Computed values

With r²SCAN+D3, we obtain for orthorhombic ZnBi2B2O7 (No. 32) (remark: of the electrons alone, at long wavelengths) a refractive index (RI) of 2.07 and a birefringence of 0.0678.
With GGA-PBEsol, we obtain for double perovskite Ba2MgWO6 (Fm-3m) (remark: of the electrons alone, at long wavelengths) a refractive index (RI) of 2.15 and a birefringence of 0.000.
Calculations on B2 CsCl with revPBE (remark: of the electrons alone, at long wavelengths) yield a refractive index (RI) of 1.59 and a birefringence of 0.000. As measured, it has a refractive index of 1.62 (cubic, single crystal, at 2000 nm, 298 K).
With B3LYP, we obtain for orthorhombic Nb2CoO6 (No. 60) (remark: of the electrons alone, at long wavelengths) a refractive index (RI) of 2.22 and a birefringence of 0.124.
With RPBE, we obtain for rock-salt RbF (Fm-3m) (remark: of the electrons alone, at long wavelengths) a refractive index (RI) of 1.40 and a birefringence of 0.000. In the lab, RbF (Fm-3m) shows a refractive index of 1.388 (at 2000 nm).
With r²SCAN+rVV10 with independent particles and HSE06's gap, we obtain for 2H-MoSe2 (P63/mmc) (on the r2SCAN+rVV10 structure) (remark: at long wavelengths) a refractive index (RI) of 3.60 and a birefringence of 0.749. Measurements on MoSe2 (P63/mmc) find a refractive index of 4.22 and a size of the birefringence of 1.44 (layered, uniaxial, at 1550 nm, optically negative, spectroscopic ellipsometry).
With r²SCAN, we obtain for orthorhombic Ti4BaO9 (No. 59) (on the r2SCAN+D4 structure) (remark: of the electrons alone, at long wavelengths) a refractive index (RI) of 2.28 and a birefringence of 0.0726. In experiments on it, the refractive index is 2.44 (orthorhombic, at 589 nm, greatest principal value).
With HSE, we obtain for wurtzite BeO (P63mc) (on the r2SCAN structure) (remark: on the structure from r²SCAN, of the electrons alone, at long wavelengths) a refractive index (RI) of 1.71 and a birefringence of 0.0158. When BeO (P63mc) is measured, the refractive index is 1.716 (powder, fired at 1300 C) and the size of the birefringence is 0.014 (single crystal).
Calculations on monoclinic FeCaSi2O6 (No. 15) with revPBE (remark: of the electrons alone, at long wavelengths) yield a refractive index (RI) of 1.95 and a birefringence of 0.208. As measured, it has a refractive index of 1.73 (hedenbergite, at 589 nm, single value) and a size of the birefringence of 0.025 (hedenbergite, single crystal, at 589 nm, natural mineral, gamma minus alpha).
With GGA-PBEsol, we obtain for orthorhombic CoBaF4 (No. 36) (remark: of the electrons alone, at long wavelengths) a refractive index (RI) of 1.81 and a birefringence of 0.133.
With r²SCAN, we obtain for rock-salt NaBr (remark: of the electrons alone, at long wavelengths) a refractive index (RI) of 1.65 and a birefringence of 0.000. Measurements on it find a refractive index of 1.615 (n_infinity, electronic long-wavelength limit).
With HSE06+D3, we obtain for zircon-type TbPO4 (remark: of the electrons alone, at long wavelengths) a refractive index (RI) of 1.74 and a birefringence of 0.0952. Measurements on it find a refractive index of 1.677 (at 589 nm, in the basal plane).
Calculations on orthorhombic Li2GeO3 (No. 36) with HSEsol (remark: of the electrons alone, at long wavelengths) yield a refractive index (RI) of 1.67 and a birefringence of 0.0308. In the lab, Li2GeO3 (Cmc21) shows a refractive index of 1.73 (orthorhombic, at 589 nm, single value).
Calculations on orthorhombic GaLaO3 with HSEsol (remark: of the electrons alone, at long wavelengths) yield a refractive index (RI) of 2.09 and a birefringence of 0.0320.
Calculations on YAlO3 (Pnma) with r²SCAN+D3 (remark: of the electrons alone, at long wavelengths) yield a refractive index (RI) of 1.96 and a birefringence of 0.0317. Experiment gives it a refractive index of 1.96 and a size of the birefringence of 0.017 (single crystal, at 589 nm).
With GGA-PBEsol, we obtain for KCl (on the r2SCAN+rVV10 structure) (remark: on the structure from r²SCAN+rVV10, of the electrons alone, at long wavelengths) a refractive index (RI) of 1.55 and a birefringence of 0.000. When KCl (Fm-3m) is measured, the refractive index is 1.47 (infrared).